Computed values

Task: estimate the SevenNet-l3i5+D3(BJ) (machine-learned potential) result for Cd$_{3}$Hg$_{3}$SSe$_{5}$ (space group P3m1).
Answer: Hill shear modulus 11.08 GPa, polycrystalline Young's modulus (Hill) 30.97 GPa, second-order elastic constant C$_{11}$ 65.61 GPa, second-order elastic constant C$_{12}$ 45.87 GPa, second-order elastic constant C$_{13}$ 38.41 GPa and second-order elastic constant C$_{33}$ 75.31 GPa

Task: estimate the r2SCAN meta-GGA result for YLuSi$_{2}$O$_{7}$ (space group C2) (+0.8% uniaxial deformation along [001]).
Answer: m$_{h}$* (harmonic average over directions) 2.655 m₀, strain energy 0.273 meV per atom and σ (uniaxial, tension positive) 1.045 GPa

Q: What does DFT (PBE) give for In2PCl (space group R-3m)?
A: The density of electronic states g(E) within roughly 0.2 eV on either side of the Fermi level is 0.380 states/eV per atom and the average v$_{F}$ is 5.697 10⁵ m/s.

Q: What does DFT (PBE) give for NaLiTaNbO$_{6}$ (space group R3) (+1% uniaxial deformation along [1-100]) (remark: doubtful)?
A: The m$_{h}$* (harmonic average over directions) is 3.193 m₀.

When unstrained BN (amorphous) is measured, the density is 2.28 g/cm³ (296 K). When unstrained BN (α, hexagonal, P-6m2) is measured, a = 2.504, c = 6.661 Å.
Q: What does rev-vdW-DF2 give for BN (space group P-6m2) (-0.5% uniaxial deformation along [11-20])?
A: The c is 6.476 Å, the mass density is 2.341 g/cc, the mean nearest-neighbour distance is 1.445 Å, the minimum first-shell coordination distance d$_{min}$ of N is 1.445 Å, the d$_{max}$ from N to its first coordination shell is 1.449 Å and the mean strain normal to the load axis is 0.044 %.

Task: estimate the HSE06@PBE result for Cs2Ge2Br3I3 (space group Cm).
Answer: computed band gap 0.85 eV

Q: What does DFT (PBEsol) give for Cr3Si-type V$_{3}$Ni?
A: The formation energy is -0.17 eV/atom.

Q: What does DFT-LDA give for CdAl (space group R-3m)?
A: The formation energy is 0.12 eV/atom.

Task: estimate the DFT (PBE) result for BaPbSn$_{2}$O$_{6}$ (space group P4/mmm) (-0.5% uniaxial deformation along [100]).
Answer: computed minimum direct energy gap 1.599 eV

Task: estimate the PET-OMat-S (machine-learned potential) result for Li$_{2}$La$_{2}$GaSi$_{2}$ (space group Cmc2$_{1}$).
Answer: bulk modulus 56 GPa

Q: What does HSEsol give for Mg$_{2}$SnSiO$_{6}$ (space group R3) (+3.6% uniaxial deformation along [0001])?
A: The computed minimum direct energy gap is 4.990 eV.

Q: What does PBE+U give for Mn$_{2}$InAsO$_{6}$ (space group Cmcm)?
A: The V/N is 15.2 Å^3/atom.

Experimentally, TiO2 (Pbcn) has a band gap of 3.18 eV (powder, nanostructure, valence-loss EELS and UV-VIS diffuse reflectance).
Q: What does GFN1-xTB (tight binding) give for TiO$_{2}$-II (space group Pbcn) (under biaxial strain of -0.5% in the (010) plane)?
A: The computed band gap is 2.05 eV.

Q: What does r²SCAN+D3(BJ) give for ScOBiS2 (space group P4/nmm)?
A: The lowest zone-centre optic mode frequency (negative when imaginary) is -30.01 cm^-1.

Task: estimate the DFT-LDA result for TiVO4 (space group P21/c) (+0.5% biaxial strain in the (001) plane) (remark: doubtful).
Answer: density of electronic states g(E) within roughly 0.4 eV on either side of the Fermi level 0.459 states/eV per atom and spin polarization near the Fermi level 58.49 %

Q: What does DFT (PBE) give for a 2D sheet of Re$_{2}$SSe$_{3}$ (in the W$_{2}$SSe$_{3}$ lattice)?
A: The density of electronic states g(E) within roughly 0.2 eV on either side of the Fermi level is 0.378 states/eV per atom.

Q: What does DFT (PBEsol) give for FeCo3 (space group P4/mmm) (+2% biaxial strain in the (001) plane)?
A: The magnetization M is 1.83 Bohr magnetons per atom.

Task: estimate the HSE06@PBE result for WMo$_{3}$Se$_{8}$ (space group P-6m2).
Answer: computed minimum direct energy gap 1.988 eV

Q: What does PBE+D3(BJ) give for WMoSSe3 (space group Cm) (+5.4% shear strain between [010] and [100])?
A: The static k value is 13.9.

Task: estimate the MACE-MPA-0 (machine-learned potential) result for TaMoN (space group P4/nmm) (-2.25% biaxial strain in the (110) plane).
Answer: strain energy 20.77 meV per atom and average in-plane stress (σ$_{xx}$ + σ$_{yy}$)/2 (tensile > 0) -12.84 GPa

In experiments on PbTe (Fm-3m), the shear modulus is 22.6 GPa, the Young's modulus is 56 GPa (cubic, 293 K, polycrystal average from single-crystal data), the C11 is 104 GPa (ultrasound velocity), the C12 is 7.7 GPa (single crystal, 298 K, adiabatic), the C44 is 13.43 GPa (altaite, 298 K) and the Poisson's ratio is 0.28 (300 K, ultrasonic pulse-echo).
Q: What does DFT (PBEsol) give for rock-salt PbTe (space group Fm-3m)?
A: The Hill shear modulus is 27.61 GPa, the polycrystalline Young's modulus (Hill) is 68.79 GPa, the second-order elastic constant C$_{11}$ is 127.0 GPa, the second-order elastic constant C$_{12}$ is 4.10 GPa, the second-order elastic constant C$_{44}$ is 15.07 GPa and the Poisson's ratio (Voigt–Reuss–Hill average) is 0.246.

Q: What does revTPSS give for TiRh (space group P4/mmm) (under biaxial strain of -2% in the (110) plane)?
A: The density of electronic states g(E) within roughly 0.2 eV on either side of the Fermi level is 1.189 states/eV per atom, the average v$_{F}$ is 3.672 10⁵ m/s, the strain energy is 10.46 meV per atom and the average in-plane stress (σ$_{xx}$ + σ$_{yy}$)/2 (tensile > 0) is -5.636 GPa.

Q: What does DFT (PBEsol) give for Nb2VN3 (space group C2/m) (+2% biaxial strain in the (001) plane)?
A: The V/N is 10.0 Å^3/atom.

Task: estimate the DFT (PBEsol) result for Ba$_{3}$GeO$_{4}$ (space group Pm-3m).
Answer: lowest zone-centre optic mode frequency (negative when imaginary) -356.3 cm^-1